r²SCAN0 predicts that AlAs2B3Sb2 (Cm, monoclinic) (remark: doubtful) has a calculated lowest direct band-gap energy E_dir of 1.310 eV.
r²SCAN gives lanthanum zinc silicide (LaZnSi) (P6_3/mmc, hexagonal) a B_0 of 81 GPa.
GLLB-SC predicts that cadmium hafnium tin oxide (Cd2HfSnO6) (R3, rhombohedral) (+1.5% (0001) biaxial strain) has a calculated lowest direct band-gap energy E_dir of 3.830 eV.
WC predicts that ordered Cd0.25Zn0.75Se0.75Te0.25 (Cm, monoclinic) has a formation energy of -0.47 eV atom⁻¹.
r²SCAN predicts that Ga2Te3 (I41md) has a largest normal-mode wavenumber at the simulation cell's Brillouin-zone center of 254.0 cm-1.
MACE-MPA-0 (machine-learned potential) predicts that barium cadmium bismuth arsenide (Ba4Cd2BiAs3) (Cm, monoclinic) has a transverse elastic wave velocity in the polycrystal of 1.615 km s⁻¹ and a Debye temperature derived from elastic moduli of 163.0 K.
HISS predicts that Ta2W2Cu intermetallic (I4/mmm, tetragonal) has a V/N of 15.9 Å^3/atom.
r²SCAN gives potassium zinc selenide (K2ZnSe2) (Ibam, orthorhombic) a min. optical phonon freq. at Γ (imag. as negative) of 65.20 cm-1.
HSE gives As2La2O2PdZn (P-4m2, tetragonal) (remark: without LO-TO splitting) a maximum zone-center phonon frequency (no LO-TO splitting) of 438 cm-1.
GGA-PBEsol predicts that AsCdP (I2_12_12_1, orthorhombic) has a formation energy of -0.05 eV atom⁻¹.
HSE gives Al5As3NSb (Cm, monoclinic) a calculated bandgap of 0.00 eV.
HSE predicts that orthorhombic tridymite (O2Si) (C222_1, orthorhombic) ((001) in-plane biaxial strain of +1%, no out-of-plane cell relaxation) has a calculated lowest direct band-gap energy E_dir of 7.353 eV. Measurements on unstrained O2Si (P42/mnm) find an optical gap of 8.75 eV (single crystal, 290 K, optical absorption threshold).